DFT results

* orthorhombic Mg2ZnCo2O5 [Imm2, No. 44]: HISS largest atomic spin magnetic moment 2.613 μB
* rhombohedral Ba2LaRuO6 [R-3, No. 148], +2% strain along [0001], no Poisson relaxation: mBJ (remark: not the ground state) largest atomic spin magnetic moment 2.119 μB [observed: unstrained Ba2LaRuO6 (P-1): ordered moment 1.96 μB (powder, for Ru, neutron diffraction)]
* monoclinic Na3Eu2BiS6 [C2/m, No. 12]: HSE12s largest atomic spin magnetic moment 5.940 μB
* tetragonal Ca2NiN2 [I4/mmm, No. 139]: PBEsol (remark: doubtful: it relaxed to a cell whose proportions differ from the given one's by over 8%) largest atomic spin magnetic moment 0.941 μB